* monoclinic InGa2AlO6 in Cm, no. 8, (010) plane strained biaxially by -1.5%: HSE06@PBE calculated band gap 3.75 eV
* monoclinic ordered Zn0.75Hg0.25Se in Pm, no. 6, (010) plane strained biaxially by -0.5%: DFT (PBEsol) mean electron effective mass 0.05 electron masses
* rhombohedral PbPtAs2 in R3m, no. 160, at a pressure of 4 GPa: DFT (PBE) density of states within about 0.2 eV of the Fermi level 0.459 states/eV per atom, mean Fermi velocity 5.952 10⁵ m/s
* Pb2HfTiO6 in P4/mmm, at 9 GPa: r2SCAN meta-GGA lattice constant a 3.994 Å, lattice constant c 7.907 Å, density 9.698 g/cm³, mean distance to the nearest neighbour 2.115 Å, shortest distance from Ti to its first shell of neighbours 1.889 Å, longest distance from Ti to its first shell of neighbours 1.997 Å
* marcasite-type ruthenium diantimonide, (100) plane strained biaxially by +1.5%: PET-OMat-S (machine-learned potential) energy relative to the unstrained cell 4.955 meV/atom, mean in-plane stress, positive in tension 2.458 GPa
* rhombohedral HgCd2Zn2S5 in R3m, no. 160, (0001) plane strained biaxially by +2%: Stillinger-Weber (force field) volume 23.3 Å³ per atom
* rhombohedral MgZnHf2O6 in R3, no. 146: optB88-vdW+U (remark: doubtful) hole mass (harmonic mean over directions) 1.899 m_e
* CaF2-type nickel disilicide: DFT-LDA lowest optical phonon at the zone centre (negative if imaginary) 313.2 cm⁻¹
* orthorhombic ordered Zn0.8Hg0.2Te in Imm2, no. 44: DFT (PBE) volume 30.8 Å³ per atom
* orthorhombic PbSnSTe in Pmmn, no. 59, uniaxial [001] strain of +1.2%: DFT (PBE) longest distance from S to its first shell of neighbours 3.126 Å, mean transverse strain -0.330 %
* monoclinic LiAg5Sn2 in Pm, no. 6: PET-MAD-S 1.6 (machine-learned potential) bulk modulus 68 GPa
* tetragonal cadmium silicon diarsenide (CdSiAs2) in I-42d, no. 122, at the lattice parameters of ZnSiAs2: GLLB-SC hole mass (harmonic mean over directions) 0.277 m_e
* tetragonal FePd3 in P4/mmm, no. 123: DFT (PBEsol) (remark: not the ground state) volume 13.9 Å³ per atom
* BeHgZn2Te4 in C2, +0.8% biaxial strain in the (001) plane: DFT (PBEsol) volume 28.2 Å³ per atom
* rock-salt ScN in Fm-3m, +3% biaxial strain in the (111) plane, other dimensions held: DFT (PBE) (remark: without LO-TO splitting) highest zone-center phonon frequency 223 cm⁻¹ [lab value: ScN (Fm-3m): highest zone-centre phonon 340.7 cm⁻¹ (film, spectroscopic ellipsometry)]
* Sc2GaAl2Sb5 in Cm: B3LYP calculated band gap 1.82 eV